First-principles data

mBEEF gives a (010) film of Fe2CoPt3 (about 11 Å thick ({110} on the underlying tetragonal axes)) a calculated band gap of 0.00 eV.

r2SCAN predicts that LaYSc2O6 (#31) has a calculated band gap of 4.74 eV.

HSE06 predicts that GdP5 (001) (#11) (5.2 Å thick) (remark: doubtful: the cells may differ in a second way, such as a distortion that only some of them made, so their differences needn't come from the stated change) has a calculated band gap of 0.00 eV.

HSE06 predicts that MgLaRhSi2 (100) (#119) (6.2 Å thick) has a calculated band gap of 0.00 eV.

HSEsol gives TiVO4 (110) (#20) (9.2 Å thick) a calculated band gap of 1.67 eV.

HSE06 predicts that Ba2Zn2PBiO (#1) has a calculated band gap of 0.80 eV.

HISS predicts that La3RhNi2Sn3 (10-10) (#189) (12.8 Å thick) has a calculated band gap of 0.00 eV.

HISS gives Pt4Pd5Ge4 (I4/m) a calculated band gap of 0.00 eV.

LDA predicts that Ba6GaBiSb (P-6) has a calculated band gap of 0.00 eV.

MS-PBEl gives CsNiI3 (#194) (remark: not the ground state) a calculated band gap of 1.19 eV. Measurements on it find an optical gap of 1.47 eV (powder, diffuse reflectance).

HSE06 predicts that RbK3Na2As2 (#156) has a calculated band gap of 0.68 eV.

HSE06 predicts that CaGeO3 (#148) has a calculated band gap of 5.73 eV.

HSE06 predicts that Nb4Co4Ga2SbAs (#82) has a calculated band gap of 1.16 eV.

HSE06 predicts that In2Te3 (0001) (#167) (10.0 Å thick) has a calculated band gap of 0.67 eV. In the lab, bulk In2Te3 (F-43m) shows a band gap of 1.2 eV.

r2SCAN gives Zr2AuZn (#69) a calculated band gap of 0.00 eV.

HSE06 gives CuGeAsS (R3m) (remark: doubtful) a calculated band gap of 0.38 eV.